Calculated properties

## Y5Ge4 (No. 12)
r²SCAN results
volume: 23.8 Å³/atom
measured: Y5Ge4 (Pnma): volume 24.04 Å³/atom (298 K, diffraction)

## In8La2SrBa5 (No. 139)
PBEsol results
density of states within about 0.4 eV of the Fermi level: 0.734 states/eV per atom
shear modulus (Hill average): 17.02 GPa
Young's modulus (Hill average): 43.39 GPa
highest zone-centre vibration of the computed cell: 129.5 cm⁻¹
Poisson's ratio (Hill average): 0.275
longitudinal speed of sound in a polycrystal: 3.023 km/s

## Cd4SSe3 (Amm2), neutral Cd vacancy (next to 4 Se), 32-atom cell
r²SCAN results
remark: doubtful: the moment doesn't fit the electron count, so bands are partly filled on this k-mesh
net spin moment of the cell: 1.772 μB
largest spin moment on one atom: 0.265 μB

## AlAg2F5 (No. 71)
PET-MAD-S 1.6 (machine-learned potential) results
formation energy: -2.56 eV/atom

## IrCaSr2 (No. 62), Co substituting for Ir, 1 in every 8 substituted
MS-B86bl results
density of states within about 0.4 eV of the Fermi level: 0.603 states/eV per atom

## XA-type CoFe2Si, (110) surface, 7.8 Å thick layer
HISS results
calculated band gap: 0.00 eV

## NiPt8 (No. 139), (001) surface, 5.8 Å thick layer
MEAM (force field) results
surface energy: 2.22 J/m2

## InYI6 (No. 5), 2D form, 1 monolayer
HISS results
calculated band gap: 3.11 eV

## Y4P3Se (I4/mmm), Bi substituting for Y (next to 5 P and 1 Se), 1 in 16
PET-OMat-S (machine-learned potential) results
substitution energy: 4.24 eV

## PtY3 (No. 62), (100) surface, 3.5 Å thick layer
r²SCAN results
surface energy: 1.22 J/m2

## PdSr2O4 (No. 55), Cl substituting for O (next to 1 Pd), 1 in every 16 substituted
r²SCAN results
lattice constant a: 6.133 Å
lattice constant b: 9.871 Å
lattice constant c: 3.413 Å
mean distance from the doped site to its nearest neighbour: 2.263 Å
change in volume per atom: 4.085 %

## GaZn2AgO4 (No. 121), Co substituting for Ag, 1 in every 4 substituted
PBEsol results
substitution energy: 0.27 eV

## Ni2YLa2B2N3 (No. 139), (100) surface, 3.6 Å thick layer
r²SCAN results
mean distance to the nearest neighbour: 1.898 Å
distance between the film's outermost nuclei: 1.974 Å
shortest distance between two atoms: 1.424 Å

## NiTa2S6 (C2/m), sheet, 2 layers
HSE06+D3(BJ) results
remark: doubtful
electron affinity: 5.57 eV

## Rh2YbSi2 (No. 139), neutral Si-on-Rh antisite, simulation box of 25 atoms
r²SCAN results
remark: doubtful
density of states within about 0.4 eV of the Fermi level: 2.287 states/eV per atom

## Zn8Mg12SrBa (No. 187)
PBEsol results
bulk modulus: 44 GPa

## Al3GaInSb5 (No. 1)
N12 results
calculated widest gap near the Fermi level: 0.542 eV
calculated gap between filled and empty levels: 0.542 eV

## Zr2S (No. 194), neutral Zr vacancy, simulation box of 24 atoms
r²SCAN results
mean outward shift of the defect site's first shell of neighbours: 0.016 Å
largest shift of a host atom: 0.062 Å

## SnAg5Sc6 (No. 71), (001) surface, 21.7 Å thick layer
rev-vdW-DF2 results
remark: doubtful: it includes the strain energy of another functional's geometry
surface energy: 1.35 J/m2

## Au4SiO4 (No. 86)
PBEsol results
bulk modulus: 82 GPa

## SnGe13 (No. 160), neutral Ge vacancy (site 13 of 13), simulation box of 42 atoms
PBEsol results
remark: doubtful: it relaxed to a cell whose proportions differ from the given one's by over 8%
net spin moment of the cell: 0.299 μB
largest spin moment on one atom: 0.024 μB

## ZnHg3S2Se2 (No. 35)
HSE06 results
calculated widest gap near the Fermi level: 0.662 eV
calculated gap between filled and empty levels: 0.662 eV

## La4CaN4 (No. 87), (100) surface, 8.2 Å thick layer
WC results
work function: 1.36 eV

## monoclinic TaTe2 (No. 12), La substituting for Ta (site 1 of 2), 1 in every 9 substituted
rVV10 results
density of states within about 0.4 eV of the Fermi level: 0.536 states/eV per atom

## MoVTi3C5 (No. 8)
PBEsol results
longitudinal speed of sound in a polycrystal: 9.880 km/s
transverse speed of sound in a polycrystal: 5.982 km/s
elastic Debye temperature: 924.2 K

## NbBr2I2 (No. 71), Te substituting for I (site 1 of 2), 1 in every 16 substituted
r²SCAN+rVV10 results
net spin moment of the cell: 1 μB
largest spin moment on one atom: 0.385 μB

## HfNiGe (Pnma), (010) surface, 9.6 Å film
LDA results
calculated band gap: 0.00 eV

## ZnCa (No. 63), neutral Ca self-interstitial, 24-atom supercell, Ca-rich conditions
HSE06 results
remark: doubtful: it includes the strain energy of another functional's geometry
formation energy: 2.10 eV

## CdMgSSe (No. 156), (11-20) surface, 4.2 Å thick layer
LDA results
ionization energy: 6.54 eV

## WNb5Ta4 (No. 38)
r²SCAN+SOC results
remark: doubtful: it includes the strain energy of another functional's geometry
energy of mixing from Ta2W3 and Ta2Nb3 in the I4/mmm structure: 9.22 meV/atom

## CuRh3Ti2 (No. 164)
r²SCAN results
lattice constant a: 4.282 Å
lattice constant c: 10.52 Å
density: 9.305 g/cm³
mean distance to the nearest neighbour: 2.548 Å
shortest distance between two atoms: 2.472 Å

## Ni4Cu3Al7 (Amm2)
r²SCAN results
formation energy: -0.50 eV/atom